Calculated properties

[PET-OMATPES (a learned potential that was trained on r2SCAN), at its own relaxed structure and not DFT's] rock-salt lead(II) selenide (space group Fm-3m): volume per atom = 29.5 A^3/atom; vs measured: volume 28.45 Å³/atom (120 K, diffraction)
[r2SCAN+D4] BaV2O5(SeO3) (space group Pnma): volume per atom = 13.9 A^3/atom; vs measured: volume 14.02 Å³/atom (296 K, diffraction)
[PBE+D3] B2 YCu: volume per atom = 20.1 A^3/atom
[r²SCAN] delafossite CuAlO2 (space group R-3m): volume per atom = 9.9 A^3/atom; vs measured: volume 10.04 Å³/atom (diffraction)
[r2SCAN+D4] alpha-MoSi2 (space group I4/mmm): volume per atom = 13.2 A^3/atom; vs measured: volume 13.42 Å³/atom (diffraction)
[rVV10] perovskite NGO: volume per atom = 12.2 A^3/atom; vs measured: volume 11.44 Å³/atom (diffraction)
[RPBE] andradite (Ca3Fe2Si3O12): volume per atom = 11.7 A^3/atom; vs measured: volume 10.96 Å³/atom (diffraction)
[rev-vdW-DF2] LuAu2 (space group I4/mmm): volume per atom = 19.8 A^3/atom
[r2SCANh] monoclinic thallium gallium diselenide: volume per atom = 28.6 A^3/atom; vs measured: volume 28.00 Å³/atom (diffraction)
[PBE] YbAs (space group Fm-3m): volume per atom = 24.5 A^3/atom; vs measured: volume 23.12 Å³/atom (diffraction)
[AM05] RbSn2Br5 (space group I4/mcm): volume per atom = 33.8 A^3/atom
[HSE06] ZrSiS (space group P4/nmm): volume per atom = 16.8 A^3/atom; vs measured: volume 16.86 Å³/atom (diffraction)
[r2SCANh] NaIn(TeO3)2 (space group Pbca): volume per atom = 15.0 A^3/atom; vs measured: volume 14.96 Å³/atom (298 K, diffraction)
[revPBE] AlB2-type lutetium diboride: volume per atom = 11.3 A^3/atom; vs measured: volume 11.26 Å³/atom (diffraction)
[rVV10] B2 LaMg: volume per atom = 31.1 A^3/atom; vs measured: volume 31.05 Å³/atom (diffraction)
[r2SCAN+D4] lithium gallium oxide (space group Pna2_1): volume per atom = 10.6 A^3/atom; vs measured: volume 10.75 Å³/atom (diffraction)
[BEEF-vdW] alpha-Sb5O7I: volume per atom = 22.0 A^3/atom; vs measured: volume 19.20 Å³/atom (diffraction)
[r²SCAN] zinc-blende beryllium selenide: volume per atom = 17.2 A^3/atom
[r2SCAN+D3] pyrite-type nickel disulfide: volume per atom = 15.1 A^3/atom; vs measured: volume 15.33 Å³/atom (diffraction)
[optB88-vdW] manganese bismuth telluride (space group R-3m): volume per atom = 32.3 A^3/atom; vs measured: volume 31.69 Å³/atom (diffraction)
[BEEF-vdW] rock-salt lanthanum nitride (space group Fm-3m): volume per atom = 18.9 A^3/atom; vs measured: volume 18.30 Å³/atom (diffraction)
[B3LYP] C15 NbCr2: volume per atom = 13.9 A^3/atom; vs measured: volume 14.13 Å³/atom (diffraction)
[rev-vdW-DF2] RbCuZrS3 (space group Cmcm): volume per atom = 22.2 A^3/atom
[r2SCAN+D3] rock-salt tantalum monocarbide (space group Fm-3m): volume per atom = 11.0 A^3/atom; vs measured: volume 11.04 Å³/atom (diffraction)
[r²SCAN] CoF2 (space group P42/mnm): volume per atom = 11.6 A^3/atom; vs measured: volume 11.68 Å³/atom (293 K, diffraction)
[PBE] calcium ferrite-type strontium indate: volume per atom = 13.8 A^3/atom; vs measured: volume 13.10 Å³/atom (diffraction)
[AM05] Pb3(B3O7)(NO3) (space group Pnma): volume per atom = 14.1 A^3/atom; vs measured: volume 13.46 Å³/atom (293 K, diffraction)
[RPBE] palladium silicide (space group P-62m): volume per atom = 14.7 A^3/atom; vs measured: volume 13.94 Å³/atom (diffraction)
[r²SCAN] barium magnesium niobate (space group P-3m1): volume per atom = 13.7 A^3/atom; vs measured: volume 13.64 Å³/atom (diffraction)
[rev-vdW-DF2] Lu5Si3 (space group P6_3/mcm): volume per atom = 22.1 A^3/atom; vs measured: volume 22.35 Å³/atom (diffraction)
[PBE0] B2 HfCo (space group Pm-3m): volume per atom = 16.5 A^3/atom; vs measured: volume 15.84 Å³/atom (diffraction)
[optB88-vdW] α′-gallium sesquisulfide (space group Cc): volume per atom = 22.1 A^3/atom; vs measured: volume 21.34 Å³/atom (294 K, diffraction)